## Au₂LaSn₂ [No. 139]
HSE results
computed bandgap: 0.00 eV

## H₄IN [No. 129]
DFT-LDA results
lowest optical phonon frequency at Γ (imaginary shown as negative): 56.54 cm⁻¹

## RaHfO3 [Pm-3m]
r²SCAN results
atomic volume: 15.0 Å³/atom

## Ag₂Cs₂Se₄Ti [No. 21]
HSE results
electron effective mass m*: 0.76 m_e

## TiPt2Se4Te2 [P-3m1], -2% uniaxial strain along [11-20]
DFT-LDA results
mean density of states in a window of roughly ±0.2 eV centred on EF: 0.499 states/eV per atom
highest spin moment of any atom: 0.000 μ_B

## Pb₄S₂SeSn₂Te₃ [No. 5]
PET-OMat-S (machine-learned potential) results
maximum zone-centre phonon frequency ω_max of the modelled cell: 157.5 cm⁻¹

## CdTe [Cm]
r2SCAN0 results
computed bandgap: 2.50 eV
measured: CdTe (F-43m): band gap = 1.51 eV (single crystal, 300 K, optical absorption)

## HfNb2Ti3N6 [P312], on the lattice of HfNb2Mo3N6
r2SCAN-L results
mean density of states in a window of roughly ±0.4 eV centred on EF: 0.531 states/eV per atom